First-principles data

Q: What does PBEsol give for the (110) surface of InN (space group F-43m) (10.6 Å film)?
A: The average nearest-neighbor distance is 2.120 angstrom, the height difference between the highest and lowest nuclei in the film is 8.930 angstrom and the shortest interatomic distance is 2.061 angstrom.

In experiments on ZnTe (F-43m), the electron affinity is 3.5 eV (300 K).
Q: What does HSE06@PBE give for a (1 1 0)-oriented surface of zinc telluride (ZnTe) (thickness t = 13.1 Å)?
A: The electron affinity is 3.21 eV.

Q: What does SevenNet-l3i5 (machine-learned potential) give for SnZrPb₂O₆ (space group Pmm2)?
A: The mean atomic volume is 14.7 Å³ per atom.

Q: What does LDA give for the (010) surface of TiNiS2 (space group Imm2) (16.9 Å film) (remark: doubtful: it includes the strain energy of another functional's geometry)?
A: The γ_surf is 1.70 J m-2.

Q: What does AM05 give for a (11-20)-oriented GaInSb₂ surface (space group P3m1) (thickness t = 6.7 Å)?
A: The electron affinity is 4.19 eV.

Q: What does PET-OMat-S (machine-learned potential) give for HfTiN (space group Cmmm)?
A: The lowest optical phonon frequency at Γ (imaginary shown as negative) is 71.62 cm-1.

Q: What does PBE+D3(BJ) give for a sheet of TaAlTe₄ (space group P2/m) (layer count 2)?
A: The average nearest-neighbor distance is 2.754 angstrom, the out-of-plane distance between the outermost atoms is 10.05 angstrom and the average interlayer spacing is 6.530 angstrom.

Q: What does MACE-MPA-0+D3(BJ) (machine-learned potential) give for ScYGeSiO₇ (space group P1)?
A: The mean atomic volume is 12.8 Å³ per atom.

Experiment gives bulk Ir (fcc, Fm-3m) a band gap of 0 eV (a metal, no gap).
Task: estimate the r²SCAN+rVV10 result for a (1 1 0)-oriented surface of iridium (Ir) (thickness t = 8.1 Å).
Answer: calculated band gap E_g 0.00 eV

Task: estimate the rigid-ion Morse (force field) result for GeSnO₄ (space group Pmmm).
Answer: mean atomic volume 10.7 Å³ per atom

Q: What does r2SCAN give for a sheet of In2Ga2Te2SeS?
A: The electron affinity is 4.09 eV.

Task: estimate the optB88-vdW result for In incorporated on the Al sublattice (InAl) in AlCoO₃ (space group R-3) (1-in-8 replacement).
Answer: calculated widest DOS gap near the Fermi level E_F 1.142 eV and calculated E_LUMO − E_HOMO 1.142 eV

Task: estimate the PBEsol result for O substituting for P in GaAlNP (space group Pmm2) (12.5% O).
Answer: a 3.293 angstrom, unit-cell edge length b 3.470 angstrom, cell length c 5.133 angstrom, average nearest-neighbor distance at the 4-coordinate dopant site 2.288 angstrom and ΔV_atom/V_atom -2.698 %

Q: What does r2SCAN give for Pb₂Si₄C₅Ge (space group Cm)?
A: The DOS near E_F (about ±0.4 eV) is 0.068 states/eV per atom.

Task: estimate the PBE result for Mg₃B₂S₆ (space group Pnnm).
Answer: enthalpy of formation -0.93 eV per atom

Q: What does HSE06@PBE give for a neutral Al vacancy in cubic Cs3AlF6 (space group Fm-3m) (40-atom cell)?
A: The calculated widest DOS gap near the Fermi level E_F is 5.964 eV, the calculated E_LUMO − E_HOMO is 1.397 eV, the total magnetic moment per cell is 3 μB and the largest single-site spin moment (m_max) is 0.302 μB.

Task: estimate the PBE result for a (1 0 0)-oriented Al₂GaAs₃ surface (space group I-4m2) (thickness t = 4.1 Å).
Answer: γ_surf 0.53 J m-2

Experiment gives unstrained K2MgH4 (I4/mmm) a = 4.036, c = 13.592 Å (diffraction).
Task: estimate the PBEsol result for K2MgH4 (space group I4/mmm) (under +3.6% of biaxial strain in the (001) plane).
Answer: a 4.135 angstrom and cell length c 13.17 angstrom

Task: estimate the PBEsol result for a (0 1 0)-oriented FeB-type titanium monosilicide surface (space group Pnma) (thickness t = 5.4 Å).
Answer: γ_surf 2.17 J m-2

Q: What does LDA give for a sheet of SnHfSe₂Te₂ (space group Pm) (1-layer slab)?
A: The enthalpy of formation is -0.56 eV per atom.

Q: What does PBE give for P incorporated on the Te sublattice (PTe) in wurtzite magnesium telluride (5.56% P doping, -0.75% biaxial strain in the (0001) plane)?
A: The a is 4.572 angstrom, the cell length c is 7.472 angstrom, the average nearest-neighbor distance at the 4-coordinate dopant site is 2.508 angstrom and the ΔV_atom/V_atom is -0.990 %.

Task: estimate the PBEsol result for a (11-20)-oriented SnPbSSe surface (space group P3m1) (thickness t = 8.2 Å).
Answer: ionization potential 4.48 eV

Q: What does r2SCAN give for Hf₆O (space group P-31c)?
A: The DOS near E_F (about ±0.4 eV) is 0.515 states/eV per atom.

Task: estimate the PBEsol result for neutral C on the Si site (CSi) (site 1 of 3) in GeSi₃C₃Sn (space group P3m1) (supercell size: 32 atoms, reference: pure elements).
Answer: defect formation enthalpy ΔH_f 3.81 eV

Task: estimate the PBE result for double perovskite Sr2AlTaO6 (space group Fm-3m).
Answer: direction-averaged optical dielectric constant 4.341

Task: estimate the PET-MAD-S 1.6 (machine-learned potential) result for a neutral Al-on-W antisite in WMoCuAl5 (space group P4/mmm) (32-atom cell, from the pure elements).
Answer: defect formation enthalpy ΔH_f 1.00 eV

Task: estimate the PBE+D3(BJ) result for Cl incorporated on the Se sublattice (ClSe) (next to 3 Mo) in MoTaS₂Se₂ (space group R3m) (1-in-8 replacement).
Answer: DOS near E_F (about ±0.4 eV) 0.440 states/eV per atom

Q: What does r²SCAN+D3(BJ) give for WMo₂Se₃Te₃ (space group Cm)?
A: The crystal density is 8.049 g/cm3, the average nearest-neighbor distance is 2.593 angstrom, the a is 5.925 angstrom, the unit-cell edge length b is 10.26 angstrom, the cell length c is 7.038 angstrom and the conventional unit cell angle β is 106.3 degrees.

Q: What does LDA give for a sheet of CdI2-type hafnium disulfide (layer count 2)?
A: The electron affinity is 5.61 eV.

Task: estimate the PET-OMAD-S (machine-learned potential) result for W3GeSi5 (space group Cm).
Answer: mean atomic volume 13.6 Å³ per atom

Task: estimate the PBE result for In₆GaB₂Al₃Sb₁₂ (space group P1) (remark: doubtful: it includes the strain energy of another functional's geometry).
Answer: enthalpy of formation 0.06 eV per atom

Q: What does PET-OMat-S (machine-learned potential) give for Se incorporated on the As sublattice (SeAs) in In₂PAs (space group Pmn2₁) (1-in-8 replacement)?
A: The substitution energy E_sub is -0.51 eV.